Calculated properties

MACE-MPA-0 (machine-learned potential) gives Ag1 In3 Ni1 [P3m1] a lowest optical phonon at the zone centre (negative if imaginary) of 70.42 cm⁻¹. WC gives a neutral Cu monovacancy (V_{Cu}) (12-fold site) in cuprostibite (Cu2Sb) (24 atoms/cell) a density of states within about 0.4 eV of the Fermi level of 0.326 states/eV per atom. GGA-PBE gives the (110) surface of rock-salt CsCl [Fm-3m] (12.2 Å film) a calculated smallest direct gap of 4.245 eV. As measured, bulk CsCl (CsCl type, Pm-3m) has a band gap of 8.3 eV (mostly low-temperature values). PBE+D3(BJ) predicts that a 2D slab of As1 Ge5 P5 Si1 [Cm] (3 ML) has a cleavage energy of 0.52 J/m². PET-OMAD-S (machine-learned potential) predicts that Mo2WGeSi5 [Cm] has a volume of 13.6 Å³ per atom. GGA-PBEsol predicts that Al3 As5 In2 [Imm2] has a hole mass (harmonic mean over directions) of 0.357 m_e. HSE06 gives orthorhombic SnSe [Pnma] a calculated band gap of 0.99 eV. In experiments on SnSe (Pnma), the band gap is 0.8 eV (orthorhombic layered (GeS type), single crystal, 300 K, optical reflectance). PET-OMat-S (machine-learned potential) gives the (0001) surface of Mn3Ge [P63/mmc] (6.3 Å film) a surface energy of 1.59 J/m². SevenNet-l3i5 (machine-learned potential) gives a neutral F monovacancy (V_{F}) in Cd1 F6 Pt1 [R-3] (32-atom supercell, referenced to the pure elements) a formation energy of 2.93 eV. PET-MAD-S 1.6 (machine-learned potential) gives NbVN2 [P3m1] a formation energy of -1.00 eV per atom. GGA-PBEsol gives N2 Ti1 Zr1(11-20) [P-6m2] (film thickness 6.1 Å) a mean distance to the nearest neighbour of 2.034 Å, a distance between the film's outermost nuclei of 4.688 Å and a shortest distance between two atoms of 1.961 Å. GGA-PBEsol gives a neutral Si monovacancy (V_{Si}) (site 2 of 5) in Ge1 Si4 [Cm] (30-atom simulation cell, Si-rich chemical potentials) (remark: doubtful) a formation energy of 3.40 eV. MACE-MPA-0 (machine-learned potential) gives a neutral In vacancy in ScInN2 [R-3m] (28-atom cell, from the pure elements) a formation energy of 0.91 eV. r²SCAN gives the (10-10) surface of Zr2InC MAX phase [P63/mmc] (11.5 Å film) a density of states within about 0.2 eV of the Fermi level of 0.530 states/eV per atom. PET-MAD-S 1.6 (machine-learned potential) gives Hg2AsI [R3m] a bulk modulus of 27 GPa. GGA-PBEsol predicts that Hf1 S3 Sn1(0 1 0) [Pnma] (film thickness 7.4 Å) has a calculated smallest direct gap of 1.626 eV.